| compound | symmetry | case | method | remark | average volume per atom [Å^3/atom] | measured |
|---|---|---|---|---|---|---|
| Sr2HfPtO6 | C2/m | - | MS0 | - | 13 | - |
| LaHO2 | P21/m | - | SevenNet-0 (machine-learned potential) | - | 14 | - |
| Ca2Zn4Si3Ge | Amm2 | - | PBEsol | doubtful: it relaxed to a cell whose proportions differ from the given one's by over 8% | 18 | - |
| Ti4GaSn | P-6m2 | - | r2SCAN+SOC | - | 17 | - |
| Au2Cu3 | I4/mmm | pressure: 6 GPa | HSE06 | - | 14 | - |
| Be4Mg3Se2Te5 | R3m | - | PET-MAD-S 1.6+D3(BJ) (machine-learned potential) | - | 25 | - |
| In2Ga2PAs3 | Pmm2 | - | LDA | - | 24 | - |
| AgNCO | Cmcm | under biaxial strain of +0.8% in the (010) plane | HSE06+D3 | doubtful: it relaxed to a cell whose proportions differ from the given one's by over 8% | 16 | - |
| TiV2MoO6 | R3 | under biaxial strain of +2.4% in the (11-20) plane | PET-OMat-S (machine-learned potential) | - | 12 | - |
| Pt3Al | Pm-3m | - | EAM (force field) | - | 15 | - |
| AgCuZn2 | I-4m2 | - | BEEF-vdW | - | 15 | - |
| Nb2W3C2N3 | P-6m2 | - | MACE-MPA-0 (machine-learned potential) | - | 10 | - |
| hafnium(IV) nitride (Hf3N4) | C2/m | - | PBEsol | - | 13 | Hf3N4 (I-43d): volume 10.75 Å³/atom (diffraction) |
| InAlN2 | P3m1 | at 2.5 GPa | PET-OMAD-S (machine-learned potential) | - | 13 | - |
| Al3BN3P | P3m1 | - | PBEsol | - | 11 | - |
| CuC2P3 | Cmcm | - | rVV10 | - | 17 | - |